compound	space group	case	measured	functional	remark	result
MgLaPd4In2	R-3m	-	-	DFT-PBEsol	-	volume 19.0 Å³ per atom
NpSb	Fm-3m	-	-	DFT-PBEsol	-	energy of formation 0.06 eV per atom
MoZn	I4/mmm	ε_biax = +2% in the (100) plane, all other strains zero	-	optPBE-vdW	-	calculated band gap 0.00 eV
C4F12O5Sb2	C2/c	-	-	HSE06+D3(BJ)	-	lowest optical phonon at the zone centre (negative if imaginary) 26.34 cm⁻¹
TiVSn2S8	P2/m	-	-	HSE06+D3(BJ)	-	largest spin moment on one atom 1.059 μB
GeTeF6	R-3	at 15 GPa	-	optB86b-vdW	doubtful	mean electron mass 0.78 electron masses
ScPt2Hg	P4/mmm	-	-	PET-MAD-S 1.6 (machine-learned potential)	-	lowest optical phonon at the zone centre (negative if imaginary) 79.19 cm⁻¹
HfTe2	P63mc	-	-	WC	-	calculated band gap 0.00 eV
ZnPbH6	R-3m	on the lattice of NiPbH6	-	TASK	-	density of states within about 0.2 eV of the Fermi level 0.161 states/eV per atom
La2Cd6SiGe	Amm2	-	-	PET-OMat-S (machine-learned potential)	-	bulk modulus 60 GPa
PbRuO3	P21/m	-	-	HSEsol	-	elastic Debye temperature 299.0 K
BC8 Si	-	-	volume = 18.26 Å³/atom (diffraction)	WC	-	volume 18.1 Å³ per atom
CdHg4S3Te2	Imm2	-	-	DFT-r2SCAN	-	energy of formation -0.26 eV per atom
La2AsPO8	I-4	uniaxial [100] strain of +2%	-	DFT-PBEsol	-	volume 12.8 Å³ per atom
Rh3Ni2Cu	P3m1	-	-	MGGAC	-	calculated band gap 0.00 eV
MoS2	R-3m	on the lattice of NbS2	-	r2SCAN+SOC	-	density of states within about 0.2 eV of the Fermi level 0.426 states/eV per atom; mean Fermi velocity 3.184 10⁵ m/s
Ta3MoO8	I4/mmm	-	-	DFT-PBEsol	-	density of states within about 0.4 eV of the Fermi level 0.727 states/eV per atom; spin polarisation near the Fermi level 28.61 %; largest spin moment on one atom 1.270 μB
Rb2LiAsF6	Fm-3m	-1.2% uniaxial strain along [001]	-	DFT-HSE06	-	volume 15.0 Å³ per atom
TaNbBiO7F	Amm2	-	-	DFT-r2SCAN	-	volume 12.7 Å³ per atom
NbMoCo6	P4/mmm	-	-	DFT (LDA)	-	density of states within about 0.2 eV of the Fermi level 1.178 states/eV per atom; spin polarisation near the Fermi level -11.61 %; largest spin moment on one atom 0.862 μB
Rh2Pt5	C2/m	-	-	MS-PBEl	-	density of states within about 0.2 eV of the Fermi level 1.766 states/eV per atom
CuC2N3	Cmcm	-	-	rVV10	-	bulk modulus 19 GPa
LiNbO3-type ZnTiO3	R3c	-	-	DFT-r2SCAN	-	volume 10.3 Å³ per atom
La2Cr2CSi2	I4/mmm	-	-	PET-OMat-S (machine-learned potential)	-	energy of formation -0.47 eV per atom
La6In2SnGe	F222	-	-	DFT-PBEsol	without LO-TO splitting	top optical phonon 161 cm⁻¹
Ba5AuZn4	P4/mmm	-	-	BEEF-vdW	-	density of states within about 0.2 eV of the Fermi level 0.918 states/eV per atom
AgCuNiSn	Pmmm	same cell size and shape as AgCuPdSn	-	DFT-r2SCAN	-	net moment 0.00 μB per atom
cubic perovskite BaNbO3	Pm-3m	at 3 GPa	BaNbO3 (Pm-3m) at ambient pressure: volume = 13.18 Å³/atom (diffraction)	DFT-PBEsol	-	volume 13.4 Å³ per atom
VNi2Si	P21/m	-	-	SevenNet-l3i5 (machine-learned potential)	-	bulk modulus 173 GPa
CaPbGe2O6	Fm-3m	-	-	MACE-MPA-0 (machine-learned potential)	-	longitudinal speed of sound in a polycrystal 6.585 km/s; transverse speed of sound in a polycrystal 3.759 km/s; elastic Debye temperature 550.7 K
Ni2CuSn4	R-3m	+2% biaxial strain in the (0001) plane	-	DFT-PBEsol	-	calculated band gap 0.00 eV
ordered Mg0.8Hg0.2Te	R-3m	at 4 GPa	-	DFT-r2SCAN	-	volume 25.1 Å³ per atom